Simulation summary

compound & space group & system & theory & remark & result & experimental value \\
\hline
HfVSe4 & P2/m & -1.5% biaxial strain in the (100) plane & DFT-PBEsol & - & highest spin magnetic moment among all atomic sites 1.462 μ_B & - \\
hexagonal ReMoTe$_4$ & P-6m2 & - & DFT (LDA) & doubtful & highest spin magnetic moment among all atomic sites 0.000 μ_B & - \\
monoclinic vanadium(II) chloride (VCl$_2$) & C2/m & +4.5% [010]/[001] shear strain & PBE+D3(BJ) & - & highest spin magnetic moment among all atomic sites 2.474 μ_B; E$_{strain}$ 1.112 meV per atom; σ$_{shear}$ 0.402 GPa & - \\
orthorhombic chromium vanadate (CrVO$_4$) & Cmcm & same cell size and shape as CrPO$_4$ & HSEsol & - & highest spin magnetic moment among all atomic sites 2.854 μ_B & unstrained CrVO4 (Cmcm): ordered moment 2.1 μB (powder, for Cr, 4.2 K, low-resolution neutron diffraction) \\
orthorhombic AlMnTl$_2$O$_4$ & Imma & - & PBE+U & - & highest spin magnetic moment among all atomic sites 4.580 μ_B & - \\
orthorhombic Pt$_6$CoTa$_4$Ge$_2$ & Pbam & - & DFT-PBE & - & highest spin magnetic moment among all atomic sites 1.460 μ_B & - \\
rhombohedral FeGaO$_3$ & R32 & - & DFT-PBEsol & not the ground state & highest spin magnetic moment among all atomic sites 3.984 μ_B & FeGaO3 (Pna21): ordered moment 4.5 μB (for Fe, Fe2 site) \\
tetragonal VMnBa$_2$O$_6$ & P4/mmm & - & DFT-HSE06 & - & highest spin magnetic moment among all atomic sites 3.063 μ_B & - \\
tetragonal Fe$_4$Ba$_3$Ge$_{16}$ & I4/mmm & - & DFT-PBE & - & highest spin magnetic moment among all atomic sites 0.420 μ_B & - \\
RbNaMnO2 & Cccm & - & DFT-r2SCAN & - & highest spin magnetic moment among all atomic sites 4.320 μ_B & - \\
ScMnO3 & P63cm & - & DFT-r2SCAN & - & highest spin magnetic moment among all atomic sites 3.650 μ_B & ordered moment 4 μB (hexagonal YMnO3 type, for Mn, approximate, neutron diffraction) \\
Ca3VO4 & Pm-3m & - & DFT-HSE06 & - & highest spin magnetic moment among all atomic sites 2.616 μ_B & - \\
rhombohedral Co$_2$BaAsPO$_8$ & R3 & - & DFT-PBE & - & highest spin magnetic moment among all atomic sites 2.587 μ_B & - \\
HfFeGe2 & Immm & - & DFT-PBE & - & highest spin magnetic moment among all atomic sites 1.270 μ_B & - \\
orthorhombic vanadium(III) oxychloride (VOCl) & Pmmn & under biaxial strain of +2.25% in the (001) plane & rVV10 & - & highest spin magnetic moment among all atomic sites 1.506 μ_B; E$_{strain}$ 8.026 meV per atom; average in-plane stress (tensile positive) 3.311 GPa & VOCl (Pmmn): ordered moment 1.3 μB (for V, roughly, at 2 K, by neutron diffraction, on a powder) \\
rhombohedral FeBi$_2$LaO$_6$ & R3 & P = 20 GPa & DFT-PBEsol & - & highest spin magnetic moment among all atomic sites 3.865 μ_B & - \\
Cr3CoO6 & Pc & - & DFT-r2SCAN & - & highest spin magnetic moment among all atomic sites 2.860 μ_B & - \\
tetragonal V$_2$Na$_3$CsF$_{12}$ & P-4m2 & - & DFT-r2SCAN & - & highest spin magnetic moment among all atomic sites 0.960 μ_B & - \\
triclinic sodium manganese dioxide (NaMnO$_2$) & P-1 & under biaxial strain of -2.4% in the (001) plane & PBE+U & - & highest spin magnetic moment among all atomic sites 3.758 μ_B & unstrained NaMnO2 (P-1): ordered moment 2.92 μB (for Mn, neutron powder diffraction) \\
orthorhombic Ga$_6$Cr$_4$TiZr$_5$ & Amm2 & - & DFT-PBE & - & highest spin magnetic moment among all atomic sites 1.980 μ_B & - \\
orthorhombic SnCrLa$_3$O$_8$ & Cmcm & - & DFT-r2SCAN & - & highest spin magnetic moment among all atomic sites 0.980 μ_B & - \\
tetragonal manganese(II) fluoride (MnF$_2$) & P4$_2$/mnm & same cell size and shape as CuF$_2$ & DFT-PBEsol & - & highest spin magnetic moment among all atomic sites 4.451 μ_B & unstrained MnF2 (rutile, P42/mnm): ordered moment 5 μB (for Mn) \\
nickel (Ni) & - & ferromagnetically ordered & DFT-PBEsol & - & highest spin magnetic moment among all atomic sites 0.653 μ_B & Ni (fcc, Fm-3m): ordered moment 0.6 μB (for Ni, 0 K, neutron diffraction) \\
Sc3Co9Sn3Si2 & P-62m & - & DFT-PBE & - & highest spin magnetic moment among all atomic sites 0.000 μ_B & - \\
monoclinic MnCdTe$_2$ & Cm & under biaxial strain of +1.5% in the (001) plane & PBEsol0 & - & highest spin magnetic moment among all atomic sites 4.436 μ_B & - \\
GdNiSb & F-43m & - & DFT-PBE & - & highest spin magnetic moment among all atomic sites 6.960 μ_B & - \\
orthorhombic SnMnLiO$_4$ & Pmc2$_1$ & ferromagnetically ordered & PW91 & - & highest spin magnetic moment among all atomic sites 3.573 μ_B & - \\
trigonal Mn$_2$LiF$_6$ & P321 & - & DFT-r2SCAN & - & highest spin magnetic moment among all atomic sites 4.510 μ_B & - \\
trigonal SnVS$_4$ & P3m1 & - & DFT (LDA) & - & highest spin magnetic moment among all atomic sites 1.263 μ_B & - \\
cubic MoWSr$_2$O$_6$ & Fm-3m & - & DFT-HSE06 & doubtful: differences from other cells or methods may come from unequal k-meshes, smearings or other settings & highest spin magnetic moment among all atomic sites 1.367 μ_B & - \\
monoclinic V$_2$BiLiO$_7$ & P2$_1$ & - & DFT-r2SCAN & - & highest spin magnetic moment among all atomic sites 0.000 μ_B & - \\
orthorhombic Ti$_2$VHfO$_8$ & Cmmm & - & DFT-PBEsol & - & highest spin magnetic moment among all atomic sites 0.863 μ_B & - \\